double perovskite Ca3WO6: calculated and measured properties

Static dielectric constant: calculated: DFT-PBEsol 26.66; DFT-r2SCAN 23.9; DFT-HSE06 26.4; r2SCANh 23.4 | expt.: 15.3 (polycrystal, microwave dielectric measurement)
Formation energy: calculated: RPA, on the r2SCAN structure -3.01 eV/atom; DFT-PBEsol -2.901 eV/atom; DFT-r2SCAN -3.059 eV/atom; LAK -3.093 eV/atom; DFT-PBE -2.812 eV/atom; revTPSS -2.827 eV/atom; DFT (LDA) -3.18 eV/atom; PBE0 -2.865 eV/atom; r2SCAN+D3 -3.106 eV/atom; optB88-vdW -3.134 eV/atom; RPBE -2.638 eV/atom; SCAN -3.063 eV/atom; DFT-HSE06 -2.846 eV/atom; r2SCAN0 -3.029 eV/atom | expt.: -2933 kJ/mol, or -3.0399 eV/atom (formation enthalpy, 298 K); -2930.5 kJ/mol, or -3.0372 eV/atom (formation enthalpy, 298 K); -2930 kJ/mol, or -3.04 eV/atom (formation enthalpy, 298 K, thermochemical tables)